HfAu2In [Fm-3m] | PET-OMAD-S (machine-learned potential) (remark: without LO-TO splitting) | top zone-centre optical mode: 131 1/cm
ZrTiW2N4 [I-4m2] | PBEsol (remark: without LO-TO splitting) | top zone-centre optical mode: 632 1/cm
CdIn2 [Fm-3m] | PET-OMAD-S (machine-learned potential) (remark: without LO-TO splitting) | top zone-centre optical mode: 114 1/cm
CsCl-type MgY | PBEsol (remark: without LO-TO splitting) | top zone-centre optical mode: 229 1/cm
YNi2Si2 [I4/mmm] | PBEsol (remark: without LO-TO splitting) | top zone-centre optical mode: 400 1/cm
ordered Mo0.5W0.5Al3 [P4/mmm] | SevenNet-l3i5 (machine-learned potential) (remark: without LO-TO splitting) | top zone-centre optical mode: 337 1/cm
TiSiC2 [R3m], +1% biaxial strain in the (0001) plane | PET-MAD-S 1.6+D3(BJ) (machine-learned potential) (remark: without LO-TO splitting) | top zone-centre optical mode: 789 1/cm
hcp Cd [P6_3/mmc], +0.8% [0001] uniaxial strain | r²SCAN (remark: without LO-TO splitting) | top zone-centre optical mode: 81 1/cm
silver subfluoride (Ag2F) [P-3m1], +1% uniaxial strain along [1-100] | r²SCAN (remark: without LO-TO splitting) | top zone-centre optical mode: 260 1/cm
RhTe2 [Pa-3] | PBEsol (remark: without LO-TO splitting) | top zone-centre optical mode: 202 1/cm
HfMoSi [P3m1] | r²SCAN (remark: without LO-TO splitting) | top zone-centre optical mode: 428 1/cm
GaAl2SbAs2 [I-4m2] | PBEsol (remark: without LO-TO splitting) | top zone-centre optical mode: 365 1/cm
D022 TiAl3, at a pressure of 6 GPa | rVV10 (remark: without LO-TO splitting) | top zone-centre optical mode: 377 1/cm
Be [P6_3/mmc] | PBEsol (remark: without LO-TO splitting) | top zone-centre optical mode: 702 1/cm
YAl2N3 [P-3m1] | PBEsol (remark: without LO-TO splitting) | top zone-centre optical mode: 712 1/cm
rock-salt TaC, at a pressure of 12 GPa | CHGNet 0.3.0 (machine-learned potential) (remark: without LO-TO splitting) | top zone-centre optical mode: 259 1/cm
Ti2Li [P6_3/mmc] | PBEsol (remark: without LO-TO splitting) | top zone-centre optical mode: 474 1/cm
LuVSe4 [I4_1/amd] | PET-OMAD-S+D3(BJ) (machine-learned potential) (remark: without LO-TO splitting) | top zone-centre optical mode: 400 1/cm
rock-salt YSb [Fm-3m], in the LaSb lattice | PBE (remark: without LO-TO splitting) | top zone-centre optical mode: 104 1/cm
B3N2As [I-4m2] | PET-OMAD-S (machine-learned potential) (remark: without LO-TO splitting) | top zone-centre optical mode: 931 1/cm
rock-salt BaO | PET-OMAD-S (machine-learned potential) (remark: without LO-TO splitting) | top zone-centre optical mode: 85 1/cm; vs experiment: highest zone-centre phonon 146 cm⁻¹ (infrared TO mode)
CdAs2O6 [P-31m], at a pressure of 3 GPa | PBEsol (remark: without LO-TO splitting) | top zone-centre optical mode: 734 1/cm
ordered AlP0.5As0.5 [R3m] | PET-OMAD-S (machine-learned potential) (remark: without LO-TO splitting) | top zone-centre optical mode: 412 1/cm
AlB2-type MgB2 [P6/mmm], -2.4% biaxial strain in the (11-20) plane | PBEsol (remark: without LO-TO splitting) | top zone-centre optical mode: 715 1/cm